| Formula | Symmetry | System | Theory | Result | experiment |
|---|---|---|---|---|---|
| CoNb<sub>11</sub>As<sub>4</sub>Te<sub>12</sub>(001) surface | Pm, No. 6 | - | r²SCAN | surface energy 0.5 J/m2 | - |
| TlCa<sub>5</sub>Ge<sub>9</sub>O<sub>24</sub> | P1, No. 1 | - | r²SCAN | net moment 0.0 μB/atom | - |
| Nb<sub>4</sub>VS<sub>4</sub> | C2/m, No. 12 | - | r²SCAN | volume 17 Å³/atom | - |
| As<sub>2</sub>S<sub>3</sub> | Ia-3, No. 206 | - | r²SCAN+rVV10 | density 3.37 g/cm³; energy above competing phases 93 meV/atom; cohesive energy 3.15 eV/atom | As2S3 (auripigment (orpiment), P21/c): density 3.49 g/cm³; As2S3 (phase not stated): cohesive energy 3.32 eV per atom (heats of formation) |
| tellurite (TeO<sub>2</sub>) | - | carriers: electrons | HSE06 | electron mass in HSE06, in the lightest direction 0.31 mₑ; electron mass in HSE06, in the heaviest direction 1.00 mₑ; assured density-of-states mass of the electrons in HSE06 0.57 mₑ; complexity factor of the electrons in HSE06 1.2; assured complexity factor of the electrons in HSE06 1.2; least vertical distance from the electrons' band to the next, near its edge, in HSE06 0.48 eV | - |
| InAl<sub>4</sub>N<sub>5</sub>(530) surface | Cmc2<sub>1</sub>, No. 36 | - | r²SCAN | surface energy 2.2 J/m2 | - |
| ZnSiP<sub>2</sub> | Pca2<sub>1</sub>, No. 29 | - | HSE06 | volume 19 Å³/atom | - |
| MnSb<sub>2</sub>O<sub>6</sub> | P-31m, No. 162 | - | r²SCANh | largest atomic moment 4.36 μB; magnetisation 0.00 T; lead of parallel spins over the best other order -4 meV per magnetic atom | saturation moment per atom 0.5444 μB (powder, in a saturating field, 2.4 K, pulsed-field magnetisation up to 25 T); MnSb2O6 (P321): ordered moment 4.6 μB (for Mn, at 2.6 K, by neutron diffraction, on a powder) |